Calculated properties

| formula | space group | system | method | remark | result | measured |
|---|---|---|---|---|---|---|
| β-silicon nitride | - | at p = 3 GPa | GFN1-xTB (tight binding) | - | conduction-band effective mass 1.26 m₀ | Si3N4 (amorphous): electron mass 0.5 m_e (film, approximate value) |
| NbLiS₃ | R3c | ε_biax = -1.5% in the (0001) plane | PBE0@PBE | - | calculated bandgap 2.4 eV | - |
| Ta₄ZrC₅ | R3̄m | ε_biax = -3% in the (0001) plane | PBEsol | - | lattice strain perpendicular to the (0001) planes 2.287 % | - |
| BiFeO3 | P4mm | - | AM05 | doubtful: it includes the strain energy of another functional's geometry | formation energy per atom -1.2 eV per atom | - |
| PbMgO₂ | P4mm | - | rev-vdW-DF2 | without LO-TO splitting | top zone-centre optical mode 554 cm⁻¹ | - |
| W₆Ta | Fmmm | - | PET-OMAD-S (machine-learned potential) | without LO-TO splitting | top zone-centre optical mode 203 cm⁻¹ | - |
| MoW₂NbSi₈ | P2/m | ε_biax = +1.5% in the (010) plane | LDA | - | density of states within about 0.4 eV of the Fermi energy 0.215 states/eV per atom; average in-plane normal stress (+ tensile, − compressive) 6.127 GPa | - |
| tungsten dioxide | P2₁/c | - | PBE | - | crystallographic density Dx 11.65 g/cc; mean distance to the closest neighbouring atom 2.044 Å; lattice constant a 4.854 Å; lattice parameter b 4.566 Å; lattice parameter c 5.761 Å; interaxial angle β in the conventional cell 105.5 ° | density 10.82 g/cm³ (MoO2 type, monoclinic, X-ray), a = 4.86, c = 2.77 Å (distorted rutile, rutile-type subcell of distorted structure, on the paper's own axes) |
| ordered W₀.₂₅Mo₀.₇₅ | Pmma | +2.4% [001] uniaxial strain | PBEsol | - | calculated bandgap 0.0 eV | - |
| Heusler MnCo₂Ti | Fm3̄m | +1.2% shear, axes [110] and [001] | PBE | - | magnetic moment per atom 1.2 μB/atom | - |
| lanthanum lutetium oxide | P6₃/mmc | - | PBE | without LO-TO splitting | top zone-centre optical mode 578 cm⁻¹ | - |
| CuW | Pm3̄m | - | PBEsol | without LO-TO splitting | top zone-centre optical mode 205 cm⁻¹ | - |
| face-centered cubic cobalt | - | - | vdW-DF-cx | - | average volume per atom 10 Å³ per atom | volume 11.13 Å³/atom (diffraction) |
| α-Pd₃Nb | - | - | PBE | - | average volume per atom 16 Å³ per atom | volume 15.01 Å³/atom (diffraction) |
| AlGa₄P₄As | Imm2 | ε_biax = -0.8% in the (001) plane | PET-OMat-S (machine-learned potential) | - | average volume per atom 21 Å³ per atom | - |
| AgAlS2 | P3m1 | - | PBEsol | doubtful | conduction-band effective mass 0.37 m₀ | - |
| InCuPt | F4̄3m | - | MACE-MPA-0 (machine-learned potential) | - | polycrystalline shear modulus in the Voigt-Reuss-Hill approximation 9.54 GPa; polycrystalline Young's modulus (Hill) 27.78 GPa; second-order elastic constant C11 111.2 GPa; second-order elastic constant C12 100.8 GPa; second-order elastic constant C44 14.25 GPa; Hill-averaged Poisson ratio 0.456 | - |
| ordered Sn₀.₇₅Ge₀.₂₅O₂ | C2/m | -0.8% [010] uniaxial strain | PBE0@PBE | - | calculated bandgap 3.5 eV | - |
| YBi2 | Cmcm | - | PET-OMat-S (machine-learned potential) | without LO-TO splitting | top zone-centre optical mode 124 cm⁻¹ | - |
| Cd3MnTe4 | Pmm2 | +4.5% biaxial strain in the (001) plane | r2SCAN+rVV10 | - | calculated bandgap 1.1 eV | - |
| W2SiGe3 | Cm | - | PET-OMat-S (machine-learned potential) | - | lowest zone-center optical phonon frequency (negative if imaginary) 10.62 cm⁻¹ | - |
| Pd₃Zn₂ | Fmmm | - | r²SCAN | - | average volume per atom 14 Å³ per atom | - |
| Mo₃TaS₈ | Pmm2 | - | r2SCAN+D3(BJ) | - | calculated bandgap 0.0 eV | - |
| B4Al2Sb2PN3 | Pm | - | PBEsol | - | density of states within about 0.4 eV of the Fermi energy 0.157 states/eV per atom | - |
| AlPO4 | I-4 | +2.4% uniaxial strain along [110] | revPBE | - | calculated bandgap 5.9 eV | unstrained AlPO4 (phase not stated): optical gap 8.1 eV |
| Al₄Sr | I4/mmm | - | PBEsol | without LO-TO splitting | top zone-centre optical mode 372 cm⁻¹ | - |
| Ga₂YN₃ | P3̄m1 | - | HSEsol | - | calculated direct gap Eg,dir 2.440 eV | - |
| Al₅CuNi₂Ru₂ | P2/m | +1.2% [001] uniaxial strain | revTPSS | - | density of states within about 0.2 eV of the Fermi energy 0.333 states/eV per atom | - |
| LuLa4Sc3Si4 | C2/m | - | PBEsol | - | smallest first-neighbour distance of scandium 2.862 Å; longest center-to-vertex distance in the Sc coordination polyhedron 3.049 Å | - |
| Sb | Pm-3m | - | PBEsol | - | bulk modulus B 65 GPa | Sb (R-3m): bulk modulus 38.3 GPa (298 K, isothermal) |
| bcc molybdenum | - | +1.2% [111] uniaxial strain | LDA | - | average volume per atom 15 Å³ per atom | unstrained Mo (Im-3m): volume 15.58 Å³/atom (diffraction) |
| Ga2AlBAs4 | R3m | - | LDA | doubtful: the gap is so narrow that the bands may be inverted | mh* (harmonic average over directions) 0.123 m₀ | - |